β-AlGaO$_{3}$
functional: MACE-MPA-0 (machine-learned potential)
cell volume per atom: 9.7 Å^3/atom

Sb2Te3 (R-3m), +4.5% uniaxial strain along [11-20], other dimensions held
functional: HSE06
remark: doubtful: the step to a band edge, which was taken from another method's bands, may not hold here
computed bandgap energy: 0.00 eV
lab value: unstrained Sb2Te3 (tetradymite, R-3m): band gap = 0.3 eV (298 K)

ordered TiGe$_{0.25}$Si$_{1.75}$ (C2)
functional: revTPSS
computed bandgap energy: 0.00 eV

Co$_{3}$PdPt$_{3}$ (R3)
functional: EAM (force field)
VRH shear modulus G: 66.55 GPa
aggregate Young's modulus Y (VRH): 183.1 GPa
C$_{11}$: 356.2 GPa
C$_{12}$: 201.6 GPa
C$_{13}$: 181.5 GPa
C$_{33}$: 370.8 GPa

α-GeTe (R3m)
functional: PBEsol
remark: without LO-TO splitting
top zone-centre optical mode: 126 1/cm
lab value: highest zone-centre phonon = 122 cm⁻¹ (rhombohedral, A1 mode, Raman)

CdCrO$_{4}$ (I4$_{1}$/amd)
functional: PBEsol
remark: without LO-TO splitting
top zone-centre optical mode: 927 1/cm

Pb2ZrTiO6 (P4mm), -3% uniaxial strain along [110]
functional: GW (G₀W₀@PBE)
computed E$_{g}$ (direct): 3.809 eV

FeCoMnNi (Pmmm), +1% [100] uniaxial strain
functional: PBEsol
net spin moment: 1.05 μB/atom
lab value: unstrained FeCoMnNi (fcc, Fm-3m): saturation moment per atom = 0.19 μB (as-cast, not at 0 K)

Ba3CdF8 (Pm), +1.2% uniaxial strain along [100]
functional: PBEsol
cell parameter a: 6.692 Å
lattice parameter b: 3.970 Å
lattice parameter c: 7.496 Å
D$_{calc}$: 5.652 g/cm³
mean nearest-neighbour (NN) spacing: 2.431 Å
shortest center-to-vertex distance in the Ba coordination polyhedron: 2.488 Å

BaSiN$_{2}$ (Cmce), -1% [010] uniaxial strain
functional: PBE
strain energy per atom: 0.517 meV/atom
stress along the uniaxial loading direction (positive for tension): -0.981 GPa

HfMoSi (Pnma), (001) biaxial strain, ε = +4.5%
functional: PBE
remark: doubtful: the average over energy may be far from the value at the Fermi level itself, and can even change the other way
N(E) within ~0.4 eV of E$_{F}$: 0.462 states/eV per atom

tetragonal BaTiO$_{3}$, constrained to the PbTiO$_{3}$ lattice
functional: PBEsol
remark: doubtful
minimum optical phonon frequency ω$_{min}$ at the Γ point (imaginary modes negative): 171.8 1/cm

face-centered cubic Pd
functional: PBEsol
cell volume per atom: 14.6 Å^3/atom
lab value: volume = 14.75 Å³/atom (diffraction)

TiPt3SSe7 (P3m1)
functional: r²SCAN+D3(BJ)-ATM
remark: doubtful: it includes the strain energy of another functional's geometry
formation enthalpy: -0.67 eV/atom

ordered Sn$_{0.25}$Si$_{0.75}$ (P3m1)
functional: PBE
cell volume per atom: 23.9 Å^3/atom

CoIr (P4/mmm)
functional: PBE
remark: doubtful
E − E(P4/nmm order, 17% unlike pairs): -19.99 meV/atom